chalcopyrite AgInS2, +1.5% (001) biaxial strain / r2SCAN meta-GGA / V/N 24.7 Å³ per atom [experiment: unstrained AgInS2 (I-42d): volume = 24.16 Å³/atom (diffraction)]
HfTaV2C4 (C2/m, monoclinic), ε_[100] = +1.5%, uniaxial / r2SCAN meta-GGA / V/N 10.4 Å³ per atom
Y3Ru2In (P4/mmm, tetragonal) / PET-MAD-S 1.6 (machine-learned potential) / V/N 21.7 Å³ per atom
Li2AlGaSe4 (I-4, tetragonal) / r2SCAN meta-GGA / V/N 23.2 Å³ per atom
Hg4Zn4SeSTe6 (P1, triclinic) / PET-OMat-S (machine-learned potential) / V/N 31.1 Å³ per atom
TiW4 (Fmmm) / MACE-MPA-0 (machine-learned potential) / V/N 16.1 Å³ per atom
Zr4NiPdP2 (Pm) / DFT (PBEsol) / V/N 17.0 Å³ per atom
BeCuGaSe3 (Cm, monoclinic), Cm site ordering, fraction of unlike pairs = 57% / PET-OMat-S+D3(BJ) (machine-learned potential) / V/N 19.9 Å³ per atom